First-principles data

Ga2Zr2Mg in No. 127, (301) face by r2SCAN → γ_surf 1.8 J m⁻²
GaAs3O6 in No. 36, (131) face by r2SCAN → γ_surf 0.1 J m⁻²
SnCu2BaSe4 in No. 40 by strained cells' stresses (r2SCAN+rVV10) → P-wave modulus M as provided to AMSET 74 GPa
weberite Sr2Sb2O7 by r2SCAN+U → bulk modulus B_0 149 GPa
Zr4GeSb7 in Pm, (10-1) surface by r2SCAN → γ_surf 0.8 J m⁻²
TaGaSr2O6 in No. 87, (121) face by r2SCAN → γ_surf 1.3 J m⁻²
AlInO2 in No. 166 by Meep, on r2SCAN+rVV10 → wire grid polarizer contrast ratio at 365 nm 18.5 dB, wire-grid polarizer transmittance at 365 nm 64 %
SnCr4S8 in No. 216 by Boltzmann equation in r2SCAN → r2SCAN BTE coherent share of κ_lat at 300 K 1.20 %, average phonon broadening relative to mode frequency at 300 K from the BTE with the r2SCAN functional 0.54 %
Li6Y(BO3)3 in P21/c by r2SCAN → magnetization M 0.0 μB per atom
CuRhZr in No. 63 by r2SCAN, for the best-conducting or the mean polarisation (remark: above a zero of ε1 at 2.05 eV that is too damped to count) → energy of the first plasmon for the polarisation of highest conductivity or averaged over polarisations 10.79 eV
spinel WAg2O4 by DD-r2SCANH with spin-orbit coupling → calculated band gap 4.1 eV [observed: band gap = 3.21 eV (powder, diffuse reflectance)]
Ga3Ra3N5 in No. 15 by r2SCAN → formation energy -0.6 eV/atom
Zr2Sc3N4 in No. 12, (010) face by r2SCAN → γ_surf 1.5 J m⁻²
FeCo2O4 in No. 74, temperature: 300, grain: 50, mass of: O, mass: 51.0 by Boltzmann equation in r2SCAN+U, with O's mass set to 51 (remark: without scattering by spins) → Tr(κ_ph)/3 at T = 300 K from the phonon Boltzmann equation at the r2SCAN+U level, with one atomic species assigned a different mass 20.08 W/m·K, κ_L along the highest-κ_L direction with one element's mass modified (BTE, r²SCAN+U, 300 K) 21.02 W/m·K, minimum over directions of the lattice thermal conductivity κ_l at 300 K from r2SCAN+U Boltzmann transport with mass substitution on one element 18.86 W/m·K, ratio of κ_ph in the most conductive direction to that in the least conductive at 300 K with one element assigned a different mass (BTE, r2SCAN with Hubbard U) 1.11, mean lattice thermal conductivity κ_l at 300 K with all elements monoisotopic and one assigned a different mass (Boltzmann transport, r2SCAN with a Hubbard U) 20.12 W/m·K, r²SCAN+U phonon BTE thermal conductivity in the a direction at 300 K with a modified mass for one atomic species 21.02 W/m·K
half-Heusler CoTiSb by r2SCAN → largest principal value of the r2SCAN BTE lattice thermal conductivity tensor at 300 K 24.97 W/m·K
Ca4Rh5P5 in Cmcm by r2SCAN+rVV10, with independent particles → imaginary part of the film's refractive index at 365 nm 1.97, optical constant n of the film at a wavelength of 365 nm 1.73